Janus SnSSe (#156); PBE+D3(BJ); elastic modulus C33: 31.24 GPa; elastic modulus C44: 10.98 GPa
In2GaPSb2 (#44); GGA-PBE; bulk modulus: 44 GPa
CuAu-type In0.5Ga0.5As, -0.75% isotropic strain within the (001) plane; PET-MAD-S 1.6 (machine-learned potential); lowest optical phonon frequency at Γ (imaginary shown as negative): 65.65 cm-1
SnSi3C2Ge2 (#8), ε_[100] = +2%, uniaxial; GGA-PBE; maximum distance from Si to its first-shell neighbors: 2.078 Å; mean lateral strain ε_lat: -0.335 %
MnP-type FeAs (Pnma), +1.2% biaxial strain in the (010) plane; GGA-PBE; lattice parameter along the a axis: 5.533 Å; lattice constant b: 3.241 Å; unit-cell edge length c: 6.117 Å; density ρ: 7.917 g/cm^3; mean nearest-neighbour distance: 2.351 Å; shortest Fe–X distance (X in the first shell): 2.351 Å; vs measured: FeAs (MnP-type (B31) orthorhombic, Pnma): a = 5.456, c = 6.031 Å (4 K, Pnma setting, neutron powder diffraction, on the paper's own axes); unstrained FeAs (Pnma): density = 7.83 g/cm³
Sn2SSe3 (P-6m2); GGA-PBE (remark: doubtful: it includes the strain energy of another functional's geometry); heat of formation: -0.12 eV atom⁻¹
HfTaVN3 (#156); PET-OMat-S (machine-learned potential); V/N: 10.5 Å3/atom
ordered In0.25Ga0.75S (#156); PBE+D3(BJ); hole eff. mass (directional harmonic avg.): 0.365 m0
Ta2Nb3CN4 (P3m1); MACE-MPA-0 (machine-learned potential); bulk modulus: 363 GPa
Sc2CH2 (#119); GGA-PBEsol (remark: doubtful: the cell is unstable against strain in DFT); elastic modulus C11: 102.1 GPa; elastic modulus C12: 31.58 GPa; elastic modulus C13: 43.18 GPa; elastic modulus C33: 109.3 GPa; elastic modulus C44: -30.90 GPa
NbWS2Se2, sheet, -0.75% biaxial strain in its plane; GGA-PBE (remark: doubtful); E_vac − E_F: 5.33 eV
Zr3TiSi4 (Pm), -3% uniaxial strain along [010]; r²SCAN; average DOS within approximately ±0.2 eV of the Fermi level: 0.276 states/eV per atom; energy relative to the unstrained structure: 10.19 meV per atom; stress along the uniaxial loading direction (positive for tension): -6.304 GPa
GeSiO4 (I-4); SevenNet-0 (machine-learned potential); V/N: 16.1 Å3/atom
molybdenum ditelluride (MoTe2), 2D form; r²SCAN (remark: without LO-TO splitting); highest Γ-point phonon frequency: 293 cm-1
Ta3SnS6 (#193), -2% isotropic strain within the (11-20) plane; GGA-PBEsol; lattice parameter along the a axis: 5.655 Å; unit-cell edge length c: 14.20 Å; density ρ: 7.109 g/cm^3; mean nearest-neighbour distance: 2.477 Å; shortest S–X distance (X in the first shell): 2.441 Å; maximum distance from S to its first-shell neighbors: 2.484 Å
Mo2Ru2CN3 (#156); r²SCAN; V/N: 10.4 Å3/atom
RePd9 (#187), in the unit cell of ReRu9; LDA; average DOS within approximately ±0.2 eV of the Fermi level: 1.675 states/eV per atom
CaZnAsF (P-6m2), at 6 GPa; PET-MAD-S 1.6 (machine-learned potential); V/N: 22.4 Å3/atom
Ag2Nb2O3Se3 (#146); TPSS; average DOS within approximately ±0.2 eV of the Fermi level: 0.516 states/eV per atom
La2SbBi (#166); GGA-PBEsol; heat of formation: -1.16 eV atom⁻¹
NaNO2 (Imm2), +2% uniaxial strain along [010], other dimensions held; GGA-PBE (remark: without LO-TO splitting); highest Γ-point phonon frequency: 1313 cm-1; vs measured: unstrained NaNO2 (Imm2): highest zone-centre phonon = 1327 cm⁻¹ (powder, Raman)
Li6O2ClI (#123); GGA-PBE (remark: doubtful); conduction-band effective mass: 0.39 m0
MgCd4S5 (R3m); GGA-PBE; calculated VBM–CBM gap: 1.30 eV
YScAlN3 (#44), ε_[001] = +1.2%, uniaxial; PET-OMat-S (machine-learned potential); energy relative to the unstrained structure: 1.805 meV per atom; stress along the uniaxial loading direction (positive for tension): 4.056 GPa
YSc2N3 (#164), ε_[0001] = +1%, uniaxial; r²SCAN; energy relative to the unstrained structure: 1.470 meV per atom; stress along the uniaxial loading direction (positive for tension): 3.796 GPa
KTiZr2O6 (#38); SevenNet-0 (machine-learned potential) (remark: without LO-TO splitting); highest Γ-point phonon frequency: 712 cm-1
Sr2HfRuO6 (#87), ε_[110] = -1.2%, uniaxial; revPBE; average DOS within approximately ±0.2 eV of the Fermi level: 0.279 states/eV per atom; electron spin polarization in an energy window around E_F: -99.06 %; largest single-site spin moment (m_max): 1.343 μB
HfTiS4 (P-3m1); r2SCAN+rVV10; bulk modulus: 40 GPa
ordered Mg0.2Hg0.8O (#160); GGA-PBE; V/N: 17.0 Å3/atom
titanium orthosilicate (TiSiO4) (#3), ε_[010] = -0.8%, uniaxial; GGA-PBEsol; lattice parameter along the a axis: 5.820 Å; lattice constant b: 5.288 Å; unit-cell edge length c: 9.253 Å; density ρ: 2.448 g/cm^3; mean nearest-neighbour distance: 1.676 Å; shortest O–X distance (X in the first shell): 1.626 Å
TiFe3 (P4/mmm); GGA-PBE (remark: doubtful); net magnetization: 1.27 Bohr magnetons per atom
PbAl2TiO6 (#121), under 15 GPa; GGA-PBE (remark: doubtful); conduction-band effective mass: 1.38 m0